ZrSiO4 in F-43m | WC | Poisson's ratio (Voigt–Reuss–Hill average) 0.411 | longitudinal acoustic velocity (polycrystalline average) 7.815 km s⁻¹ | S-wave velocity of the polycrystalline material 3.035 km s⁻¹ | ΘD (elastic) 358.4 K; vs measured: ZrSiO4 (phase not stated): Poisson's ratio = 0.25 (298 K); ZrSiO4 (zircon, I41/amd): Debye temperature = 725 K (derived from elastic constants); ZrSiO4 (zircon, metamict): longitudinal speed of sound = 8.308 km/s (single crystal, 298 K, metamict (radiation-damaged), Hill average from single-crystal elastic constants, ultrasonic pulse), transverse speed of sound = 4.479 km/s (single crystal, 298 K, metamict (radiation-damaged), Hill average from single-crystal elastic constants, ultrasonic pulse)
Ba2TiTaO6 in P4/mmm | SevenNet-l3i5 (machine-learned potential) | Voigt–Reuss–Hill shear modulus 88.54 GPa | VRH-averaged elastic modulus E 222.6 GPa | C11 297.7 GPa | C12 99.74 GPa | C13 87.94 GPa | C33 238.7 GPa
ordered Ga0.125Al0.875N in Pmm2, +1.5% strain along the [001] axis, no transverse cell relaxation | PBEsol (remark: doubtful) | hole effective mass (harmonic mean over directions) 1.091 m_e
RuCo2 in Fm-3m | PBE | Fermi-level density of states 1.157 states/eV per atom | DOS spin polarization near EF 56.16 % | maximum atom-resolved spin moment 0.941 Bohr magnetons
HfSn3O8 in Pm, [100] axis strained uniaxially by -1.6% | PBE0 | calculated Eg 4.5 eV
Rb3NbO8 in I-42m, on the lattice of K3NbO8 | HSE06@PBE | calculated minimum direct band gap 5.369 eV
Mg2LuTaO6 in P4/mmm | r2SCAN | atomic volume 13 Å³/atom
In5P3As2 in Cm, -1.5% uniaxial strain along [001] | PBE (remark: doubtful: the gap is so narrow that the bands may be crossed or inverted) | calculated minimum direct band gap 0.068 eV; vs measured: In5P3As2 (alloy, F-43m): band gap = 0.93 eV (film, 4 K, photoluminescence)
PdPtS2 in C2/m | r²SCAN+rVV10 | average DOS within approximately ±0.2 eV of the Fermi level 0.519 states/eV per atom
ordered Ga0.75Al0.25As in P3m1 | PET-OMat-S (machine-learned potential) | atomic volume 24 Å³/atom
Ti3VO8 in C2/m, under biaxial strain of -1.5% in the (100) plane | PBEsol | maximum atom-resolved spin moment 0.646 Bohr magnetons | E_strained − E_unstrained 4.459 meV per atom | average in-plane stress (σxx + σyy)/2 (tensile > 0) -4.610 GPa
Na2ZnV3O8 in R-3m | PBE+U | maximum atom-resolved spin moment 1.040 Bohr magnetons
MgSr2TeO6 in P4/mmm, at 6 GPa | r²SCAN+D4 | atomic volume 12 Å³/atom
Fe2Ni in P-3m1, under biaxial strain of +0.75% in the (10-10) plane | revPBE | average DOS within approximately ±0.2 eV of the Fermi level 1.181 states/eV per atom | mean Fermi velocity ⟨vF⟩ 2.722 10⁵ m/s | DOS spin polarization near EF -57.13 % | maximum atom-resolved spin moment 2.510 Bohr magnetons
HfZrO4 in P21/m | PBEsol | lattice parameter a 6.286 Å | unit cell dimension b 3.576 Å | lattice constant c 6.288 Å | mass per unit volume 8.380 g/cm3 | average distance from each atom to its closest neighbor 2.066 Å | β angle of the conventional unit cell 110.7 °
GeSn2N4 in Pm | SevenNet-0 (machine-learned potential) | Voigt–Reuss–Hill shear modulus 36.99 GPa | VRH-averaged elastic modulus E 98.10 GPa | Poisson's ratio (Voigt–Reuss–Hill average) 0.326 | Vickers hardness (empirical model) 5.586 GPa | longitudinal acoustic velocity (polycrystalline average) 5.093 km s⁻¹ | S-wave velocity of the polycrystalline material 2.588 km s⁻¹
Ba2GeMoO6 in P4/mmm | PBE | average DOS within approximately ±0.2 eV of the Fermi level 0.243 states/eV per atom | DOS spin polarization near EF 24.18 % | Voigt–Reuss–Hill shear modulus 85.75 GPa | VRH-averaged elastic modulus E 204.6 GPa | C11 264.3 GPa | C12 77.31 GPa
ordered Sc0.8In0.2N in C2/m, [001] axis strained uniaxially by -0.8% | PBEsol | E_strained − E_unstrained 0.902 meV per atom | σ_uniaxial (tensile > 0) -2.935 GPa
wurtzite BN, [0001] axis strained uniaxially by +1.5% | PBE | atomic volume 6 Å³/atom; vs measured: unstrained BN (F-43m): volume = 5.91 Å³/atom (diffraction)
TaNbC in P3m1, under biaxial strain of +1.5% in the (10-10) plane | PET-OMat-S (machine-learned potential) | E_strained − E_unstrained 8.133 meV per atom | average in-plane stress (σxx + σyy)/2 (tensile > 0) 5.864 GPa
NbTaN2 in P-6m2 | LDA | mass per unit volume 12.17 g/cm3 | average distance from each atom to its closest neighbor 2.183 Å | lattice parameter a 2.939 Å | lattice constant c 5.506 Å | ⟨dNN⟩ (Nb site, 6-fold coordination) 2.189 Å
Cs2AuCuO2 in C2/m | PBEsol | bulk modulus K 20 GPa
Nb3TiO8 in P2/m, [001] axis strained uniaxially by -0.75% | PBEsol | average DOS within approximately ±0.4 eV of the Fermi level 0.473 states/eV per atom | E_strained − E_unstrained 0.266 meV per atom | σ_uniaxial (tensile > 0) -0.969 GPa
ordered Mg0.5Hg0.5S in R3m | PET-MAD-S 1.6 (machine-learned potential) | lowest Γ-point phonon frequency excluding acoustic modes (imaginary reported as negative) 47.47 cm⁻¹